When NbMo₂Ru (Ama2, No. 40) is calculated with HSE06, the electronic density of states near the Fermi level (within about 0.2 eV) is 0.725 states/eV per atom.
We ran ωB97X on B₂NAs (P4̄m2, No. 115) (pressurized to 5 GPa) and found that its theoretical band gap E_g is 5.57 eV.
As measured, VRu (Pm-3m) has a volume of 13.50 Å³/atom (diffraction). When B2 VRu is calculated with PET-OMat-S (machine-learned potential), the volume is 13.6 A^3/atom.
When HfZrN (P3m1, No. 156) is calculated with PBEsol, the elastic stiffness constant C13 is 96.79 GPa, the elastic stiffness constant C33 is 331.2 GPa, the elastic stiffness constant C44 is 35.47 GPa, the directionally averaged bare plasma frequency is 4.073 eV, the free-carrier plasma energy in the ab plane is 3.923 eV and the Drude ħω_p (c-axis component) is 4.357 eV.
We ran LDA on ZrNbCGa (P3̄m1, No. 164) and found that its volume is 15.1 A^3/atom.
We ran HSE06 on In3GaP3Sb (Pmm2) and found that its polycrystalline shear wave velocity is 2.644 km/s and its elastic-constant Debye temperature T_D is 294.7 K.
When WIr₂Cu (I4/mmm, No. 139) is calculated with PET-OMat-S (machine-learned potential), the ΔH_f is -0.17 eV atom⁻¹.
When Cd₂BiSbO₆ (R3̄, No. 148) is calculated with r²SCAN (remark: without LO-TO splitting), the highest phonon wavenumber at q = 0 (without LO–TO splitting) is 655 cm-1.
We ran r²SCAN on Ta2NbC2N (Cm) and found that its ΔH_f is -0.65 eV atom⁻¹.
Measurements on TiO2 (I41/amd) find a highest zone-centre phonon of 639 cm⁻¹ (anatase, powder, Raman). We ran PBEsol on anatase TiO2 (I41/amd) (remark: without LO-TO splitting) and found that its highest phonon wavenumber at q = 0 (without LO–TO splitting) is 618 cm-1.
We ran PBEsol on TiPtCu₄ (F4̄3m, No. 216) (+4.5% shear, axes [110] and [001]) and found that its electronic density of states near the Fermi level (within about 0.2 eV) is 0.390 states/eV per atom, its strain energy is 5.697 meV atom⁻¹ and its shear stress component is 3.410 GPa.
When ScAg2Sb (P4/mmm) is calculated with PBEsol, the orientation-averaged ρλ product is 18.08 10⁻¹⁶ Ω m², the bulk resistivity × MFP, basal plane is 14.94 10⁻¹⁶ Ω m², the c-axis resistivity–mean free path product is 31.16 10⁻¹⁶ Ω m², the ν_H is 0.327, the polycrystalline longitudinal sound velocity is 4.125 km/s and the polycrystalline shear wave velocity is 2.093 km/s.
When CuV2Te4 (C2/m) is calculated with r²SCAN, the volume is 23.6 A^3/atom.
We ran r²SCAN on CaZn4Se4Te (Imm2) and found that its volume is 26.1 A^3/atom.
We ran PBEsol on B₄P₂AsSb (P4̄m2, No. 115) (remark: doubtful) and found that its mean clamped-ion dielectric constant is 10.32, its average κ_L at 300 K is 194.3 W m-1 K-1, its basal-plane (⊥ c) lattice thermal conductivity at T = 300 K is 237.5 W m-1 K-1, its κ_L,c(300 K) is 108.0 W m-1 K-1, its average κ_L at 300 K (isotopically pure) is 233.2 W m-1 K-1 and its orientationally averaged refractive index in the long-wavelength limit is 3.212.
We ran r²SCAN on Ta₂NbPd₆Al₃ (Cmmm, No. 65) and found that its mass per unit volume is 10.78 g/cm3, its average nearest-neighbor distance is 2.658 angstrom, its lattice parameter a is 4.092 angstrom, its b is 12.29 angstrom, its cell parameter along the c axis is 7.196 angstrom and its average bond length from Nb to its 12 closest atoms is 2.875 angstrom.
Experimentally, unstrained Cu2ZnSiTe4 (tetragonal, I-42m) has a band gap of 1.47 eV. When stannite Cu2ZnSiTe4 (I-42m) (-1.5% uniaxial strain along [110]) is calculated with LDA (remark: doubtful: the gap is so narrow that the bands may be crossed or inverted), the theoretical minimum vertical band gap is 0.101 eV.
We ran HISS on A15 V₃As (Pm3̄n, No. 223) and found that its volume is 12.6 A^3/atom.
When NbTa₂MoB₄ (Amm2, No. 38) is calculated with PBEsol, the electronic density of states near the Fermi level (within about 0.2 eV) is 0.309 states/eV per atom, the Voigt–Reuss–Hill shear modulus is 217.8 GPa, the Hill-averaged Young's modulus is 526.9 GPa, the ν_H is 0.209, the polycrystalline longitudinal sound velocity is 7.232 km/s and the polycrystalline shear wave velocity is 4.385 km/s.
We ran SevenNet-l3i5 (machine-learned potential) on Li₂PdH₄ (I4/mmm, No. 139) and found that its ΔH_f is -0.30 eV atom⁻¹.
We ran PBEsol on Na3LiZn2Ge2Se8 (P1) and found that its total (electronic + ionic) dielectric constant is 9.3.
When Al₂Ga₂SbAs₃ (Pmm2, No. 25) is calculated with GFN1-xTB (tight binding), the volume is 23.9 A^3/atom.
When VRuAgZn (F-43m) is calculated with PBEsol, the electronic density of states near the Fermi level (within about 0.2 eV) is 0.998 states/eV per atom, the Fermi-surface average of v_F is 2.796 10⁵ m/s, the spin polarisation of the electronic states near the Fermi level is 27.28 % and the highest spin magnetic moment among all atomic sites is 0.962 μ_B.
We ran DD-PBE0+SOC on HSbS2 (C2/m) and found that its theoretical minimum vertical band gap is 2.210 eV.
We ran r2SCAN+SOC on Ti₂Se (P6₃/mmc, No. 194) (in the unit cell of Ti₂Te) and found that its electronic density of states near the Fermi level (within about 0.2 eV) is 0.854 states/eV per atom.
When ScAuO₂ (R3̄m, No. 166) is calculated with PBEsol+U, the volume is 13.5 A^3/atom.
When AuAlTe₂ (I4̄2d, No. 122) (in the unit cell of AuGaTe₂) is calculated with HSE06, the theoretical band gap E_g is 1.14 eV.
When YPtPdIn (F4̄3m, No. 216) is calculated with HSE06, the lowest zone-center optical phonon frequency (negative if imaginary) is 63.95 cm-1.
When Cd₅S₂SeTe₂ (R3m, No. 160) is calculated with PET-OMat-S (machine-learned potential), the Voigt–Reuss–Hill shear modulus is 14.84 GPa, the Hill-averaged Young's modulus is 39.81 GPa, the elastic stiffness constant C11 is 61.77 GPa, the elastic stiffness constant C12 is 33.22 GPa, the elastic stiffness constant C13 is 29.01 GPa and the elastic stiffness constant C33 is 71.62 GPa.
When Hg₄ZnSe₂Te₃ (R3m, No. 160) ((112̄0) in-plane biaxial strain of -3%) is calculated with Stillinger-Weber (force field) (remark: without LO-TO splitting), the highest phonon wavenumber at q = 0 (without LO–TO splitting) is 297 cm-1.
We ran HSE06+D3(BJ) on ZrTe2 (R-3m) (+2.4% uniaxial strain along [11-20]) and found that its lowest zone-center optical phonon frequency (negative if imaginary) is 104.8 cm-1.
We ran PET-OMAD-S (machine-learned potential) on Pb₂SnSiAs₄ (I4̄, No. 82) and found that its volume is 27.3 A^3/atom.